Simulation summary

Al3As2Sb (space group I-4m2) | SevenNet-l3i5 (machine-learned potential) | elastic constant C44 32.97 GPa
SnHgSeTe (space group P4/mmm) | PET-OMAD-S (machine-learned potential) | elastic constant C44 14.69 GPa | Poisson's ratio (Voigt–Reuss–Hill average) 0.332 | longitudinal sound velocity v_l (polycrystalline) 3.129 km s⁻¹ | S-wave velocity of the polycrystalline material 1.569 km s⁻¹ | Θ_D (elastic) 175.3 K
GaBNP (space group P3m1), at 5 GPa | PET-OMAD-S+D3(BJ) (machine-learned potential) | elastic constant C44 81.16 GPa
CdZnGe2O6 (space group R3) | MACE-MPA-0 (machine-learned potential) | elastic constant C44 18.57 GPa | Poisson's ratio (Voigt–Reuss–Hill average) 0.308 | longitudinal sound velocity v_l (polycrystalline) 4.969 km s⁻¹ | S-wave velocity of the polycrystalline material 2.619 km s⁻¹ | Θ_D (elastic) 390.4 K
As4S3Te3 (space group R3m) | PBE+D3(BJ) | elastic constant C44 26.28 GPa | Poisson's ratio (Voigt–Reuss–Hill average) 0.262 | longitudinal sound velocity v_l (polycrystalline) 3.749 km s⁻¹ | S-wave velocity of the polycrystalline material 2.129 km s⁻¹ | Θ_D (elastic) 247.2 K
Na2Se (space group P63/mmc), at 0.5 GPa | MACE-MPA-0+D3(BJ) (machine-learned potential) | elastic constant C44 22.73 GPa | Poisson's ratio (Voigt–Reuss–Hill average) 0.304
fcc palladium | LDA | elastic constant C44 78.55 GPa | Poisson's ratio (Voigt–Reuss–Hill average) 0.389 | longitudinal sound velocity v_l (polycrystalline) 4.903 km s⁻¹ | S-wave velocity of the polycrystalline material 2.090 km s⁻¹ | Θ_D (elastic) 290.5 K [experiment: C44 71.7 GPa (single crystal), Poisson's ratio 0.39 (fcc, 298 K, annealed), longitudinal speed of sound 4.64 km/s (cubic, 0 K), transverse speed of sound 1900 m/s (fcc), Debye temperature 275 K (from elastic constants, elastic constants extrapolated to 0 K)]
GaAlSb2 (space group P-4m2), at the lattice parameters of GaAlBi2 | PBE (remark: doubtful) | elastic constant C44 25.32 GPa | Poisson's ratio (Voigt–Reuss–Hill average) 0.185 | longitudinal sound velocity v_l (polycrystalline) 3.692 km s⁻¹ | S-wave velocity of the polycrystalline material 2.296 km s⁻¹ | Θ_D (elastic) 233.8 K